Computed values

[PBEsol] In5PAs2Sb2 (#44): bulk elastic modulus = 51 GPa
[LDA] InGa5Sb3Bi2As (#25) (remark: doubtful: it includes the strain energy of another functional's geometry): ΔE_mix vs. Pmm2 InGa5Sb3As3 and Pmm2 InGa5Sb3Bi3 = 6.503 meV/atom
[LDA] Mg8SiSn3, slab model of the (111) surface, ~12 Å thick, outermost Mg replaced by Cd: calculated energy gap = 0.00 eV
[HSE06] Cd6SSe5 (#157), (10-10) face, 19.2-Å-thick slab: calculated energy gap = 1.99 eV
[rev-vdW-DF2] As3Se4 (#166) (remark: doubtful: it includes the strain energy of another functional's geometry): formation enthalpy = -0.03 eV atom⁻¹
[r2SCAN] Cs2ZnSnTe4 (#121): calculated energy gap = 1.19 eV
[r2SCAN+rVV10] Fe3Al (Fm-3m), Re substituting for Fe (next to 8 Fe), 1 in 24 (remark: doubtful): net magnetic moment of the simulation cell (spin only) = 56.85 μ_B
[r2SCAN] TaRu2Rh (#123), neutral rhodium-on-ruthenium antisite defect, 32-atom supercell, referenced to the pure elements: formation energy E_f = -0.59 eV
[HSEsol] AlGaO3 (#169): calculated energy gap = 5.22 eV; vs lab value: AlGaO3 (alloy, R-3c): band gap = 6.45 eV (film, XPS energy-loss onset)
[LDA] ScHfAg (#62), (001) face, 18.1-Å-thick slab: D(E) averaged from about 0.2 eV below to about 0.2 eV above EF = 1.562 states/eV per atom
[LDA] TlSbO4 (#65): calculated energy gap = 0.00 eV
[SevenNet-0 (machine-learned potential)] Mg2Cd3SeSTe3 (#20): G_VRH = 12.23 GPa, VRH Young's modulus = 33.27 GPa, maximum zone-centre phonon frequency ω_max of the modelled cell = 277.3 1/cm, ΔE_mix vs. I-4m2 Mg2Cd3Se2Te3 and I-4m2 Mg2Cd3S2Te3 = -1.037 meV/atom, Hill-averaged Poisson ratio = 0.360, longitudinal sound velocity vl (polycrystalline) = 3.501 km/s